DFT results

At the PBE+D3(BJ) level, a nanosheet of GaInS2 (P-3m1) (number of layers: 2) shows an electron affinity of 4.3 eV. According to DFT-PBE, the (110) surface of B2 NiAl (Pm-3m) (14.2 Å film) has a work function φ of 4.5 eV. When it is measured, the work function is 4.8 eV (single crystal, (110) face). According to r2SCAN+rVV10, a N-on-O substitution (site 1 of 12) in Re3WO12 (Pmm2) (4.17% N substitution) (remark: doubtful) has a density of states N(E) averaged over approximately EF ± 0.4 eV of 0.215 states/eV per atom. According to DFT (LDA), a neutral P antisite on the Ga site in AlGaIn2P4 (R3m) (supercell of 32 atoms) has a calculated energy separation between the highest filled and lowest empty states of 0.000 eV.